First-principles data

BiIn (P4/nmm) | HSE12 | calculated bandgap energy: 0.00 eV
BaSrPBr (R3m) | N12 (remark: without LO-TO splitting) | top zone-centre optical mode: 227 cm^-1
ordered Hf₀.₅Zr₀.₂₅Ti₀.₂₅O₂ (C2/m), +1% isotropic strain within the (001) plane | r2SCAN meta-GGA (remark: doubtful) | electron band mass: 1.21 m_e
NaCl-type SnTe, -2.4% uniaxial deformation along [001] | DFT (PBEsol) | strain energy Es: 8.235 meV/atom | axial stress under uniaxial loading (tensile positive): -3.706 GPa
CuLiNaF₆ (P312) | N12 | magnetization M: 0.11 μB/atom
ReVSn₂S₈ (Imm2) | TASK | calculated bandgap energy: 0.00 eV
AlLaSrO₄ (I4mm) | WC (remark: doubtful) | hole conductivity effective mass (directional harmonic mean): 1.727 m_e
Mg3S2Te (P63mc) | DFT (PBEsol) | formation enthalpy: -1.17 eV per atom
Mg3La2O6 (R3m) | HSE06 hybrid DFT | volumetric mass density: 4.425 g/cm³ | average nearest-neighbor distance ⟨dNN⟩: 2.057 angstrom | length of lattice vector a: 3.745 angstrom | cell length c: 41.41 angstrom | average La-site bond length (first coordination sphere): 2.362 angstrom
Nb3W5 (Im-3m), -1.2% biaxial strain in the (001) plane | DFT (PBEsol) | N(E) within ~0.2 eV of EF: 0.461 states/eV per atom | strain energy Es: 7.012 meV/atom | average in-plane stress (tensile positive): -5.860 GPa
C2N2S2Se (Pnma), at 1 GPa | GW (G0W0@HSE06) | calculated Eg (direct): 4.711 eV
Sr3HfTiMnO9 (P3m1), on the lattice of Ba3HfTiMnO9 | PBEsol+DMFT | largest long-lived d-shell local moment in the paramagnetic state: 2.998 μ_B | largest equal-time local magnetic moment of any d shell: 3.200 μ_B
W₈Ta₂Zr (C2/m) | r2SCAN+SOC | N(E) within ~0.4 eV of EF: 0.497 states/eV per atom
Eu2H3Cl (P-3m1) | HSE06 hybrid DFT | magnetization M: 2.33 μB/atom
CO2 (Pnma), at 3 GPa | HSE06+D3 | volume: 12.3 Å³ per atom [expt.: CO2 (Pa-3) at ambient pressure: volume 14.82 Å³/atom (150 K, diffraction)]
WNbHf₂C₄ (C2/m) | LDA (VWN) | N(E) within ~0.2 eV of EF: 0.325 states/eV per atom
MoW₅Nb (Fmm2), under biaxial strain of +2.25% in the (001) plane, other dimensions fixed | DFT (PBEsol) | N(E) within ~0.2 eV of EF: 0.440 states/eV per atom | strain energy Es: 31.92 meV/atom | average in-plane stress (tensile positive): 13.57 GPa
ordered Mg₀.₂₅Cd₀.₇₅Se₀.₂₅S₀.₂₅Te₀.₅ (Cm) | HSE06 hybrid DFT | volume: 30.3 Å³ per atom
L21 Rh₂MnSi | OFR2 | volume: 13.0 Å³ per atom
Pb₂NiBa (Cmcm), -0.5% uniaxial deformation along [100] | HSE06 hybrid DFT | volume: 28.1 Å³ per atom
CuGaSiTe4 (I-4) | r2SCAN meta-GGA | bulk modulus K: 37 GPa
CoCuO4 (I41md) | r2SCAN meta-GGA | N(E) within ~0.4 eV of EF: 0.526 states/eV per atom | spin polarisation near the Fermi level: -42.92 % | largest atomic spin magnetic moment: 0.909 μ_B
Mg3HgZn4Se8 (P3m1) | WC (remark: doubtful: it includes the strain energy of another functional's geometry) | formation enthalpy: -0.79 eV per atom
ZrMnRhGe (F-43m) | HSE06 hybrid DFT | bulk modulus K: 199 GPa
Ni₂CuPtFe (Pm), ordered, space group Pm, 43% unlike pairs | DFT (PBEsol) | volume: 12.0 Å³ per atom
Hf4Mn (I4/m), on the lattice of Ta4Mn | r2SCAN+rVV10 | N(E) within ~0.2 eV of EF: 0.827 states/eV per atom
FeCrNa₆Si₂C₂O₁₄ (Pm), +1.5% shear, axes [010] and [100] | MN12-SX (remark: not the ground state) | largest atomic spin magnetic moment: 4.305 μ_B
SnSi₇C₃Ge₅ (R3m), +2.25% shear, axes [11̄00] and [112̄0] | GFN1-xTB (tight binding) | N(E) within ~0.4 eV of EF: 0.112 states/eV per atom
D019 AlTi₃, -1% isotropic strain within the (112̄0) plane | N12 | strain energy Es: 2.352 meV/atom | average in-plane stress (tensile positive): -2.092 GPa
CrLiO₂ (C2/m) | GW (G0W0@r2SCAN) | calculated bandgap energy: 4.16 eV
Zn2Hg2STe3 (R3m) | SevenNet-l3i5 (machine-learned potential) | formation enthalpy: -0.32 eV per atom
Zn₂Mg₄Se₅Te (P3m1) | HSE06 hybrid DFT | calculated bandgap energy: 1.88 eV